Simulation summary

Fe3Al (triiron aluminide) (Fm-3m), -1.2% uniaxial strain along [111]
functional: MEAM (force field)
volume: 11.8 Å³ per atom

VS2 (vanadium disulfide) (Pa-3)
functional: r2SCAN+D3(BJ)
volume: 16.8 Å³ per atom

Sc4AuHgC2 (P-6m2)
functional: r2SCAN
remark: doubtful
volume: 17.4 Å³ per atom

Fe6Cu3PdNi2 (P4/mmm)
functional: r2SCAN
volume: 11.9 Å³ per atom

AgSb2F12 (silver(II) hexafluoroantimonate) (P-1), -1.6% biaxial strain in the (001) plane
functional: r2SCAN+D3(BJ)
volume: 13.8 Å³ per atom
observed: unstrained AgSb2F12 (P-1): volume 14.65 Å³/atom (diffraction)

Sr4Ag6AlGa (Fmm2)
functional: HSE06
volume: 27.1 Å³ per atom

BaCdH4F8 (F222)
functional: PBEsol
volume: 12.4 Å³ per atom

CdGa2SiO6 (P-6m2)
functional: r2SCAN+D3(BJ)
volume: 11.5 Å³ per atom

Hf3Zr3PtCu (R3)
functional: PBEsol
volume: 19.2 Å³ per atom

Mg3Zn2S2Te3 (Imm2)
functional: AM05
volume: 27.1 Å³ per atom

NbRu2Zn (Fm-3m)
functional: PBEsol
volume: 14.3 Å³ per atom

ZnAs2 (zinc diarsenide) (Pna21)
functional: r2SCAN
volume: 23.3 Å³ per atom
observed: ZnAs2 (P21/c): volume 23.29 Å³/atom (diffraction)

C10H8Br2F2Sb2Pt (P-1)
functional: rVV10
volume: 13.6 Å³ per atom

ordered Nb0.3Ta0.7 (C2/m)
functional: BEEF-vdW
volume: 18.3 Å³ per atom

Cu6InSn (P-6m2), +1.5% biaxial strain in the (0001) plane
functional: PBEsol
volume: 14.0 Å³ per atom

Co9ZnGa2 (P4/mmm), -1.5% biaxial strain in the (001) plane
functional: PBEsol
volume: 11.0 Å³ per atom

LaCoNb2O7Br (P4/mmm), +1.5% biaxial strain in the (001) plane
functional: PBEsol
volume: 14.9 Å³ per atom

BaPd2 (P6/mmm)
functional: PBEsol
volume: 24.9 Å³ per atom

Zr2RuGe2 (P4/mbm)
functional: r2SCAN+SOC
volume: 17.5 Å³ per atom

MnPt2Sb (Fm-3m)
functional: r2SCAN
volume: 17.0 Å³ per atom

C5H5BrClN (Pca21), at 2 GPa
functional: PET-OMat-S+D3(BJ) (machine-learned potential)
remark: doubtful: it relaxed to a cell whose proportions differ from the given one's by over 8%
volume: 11.1 Å³ per atom
observed: C5H5BrClN (Pca21) at ambient pressure: volume 12.89 Å³/atom (297 K, diffraction)

ordered Sn0.8Ge0.2Se (I4)
functional: r2SCAN
volume: 26.7 Å³ per atom

Sr3Ca3HfO8 (C2/m), +1% uniaxial strain along [001]
functional: HSE06
volume: 16.1 Å³ per atom

CdIrLi2 (I4/mmm)
functional: r2SCAN
volume: 14.6 Å³ per atom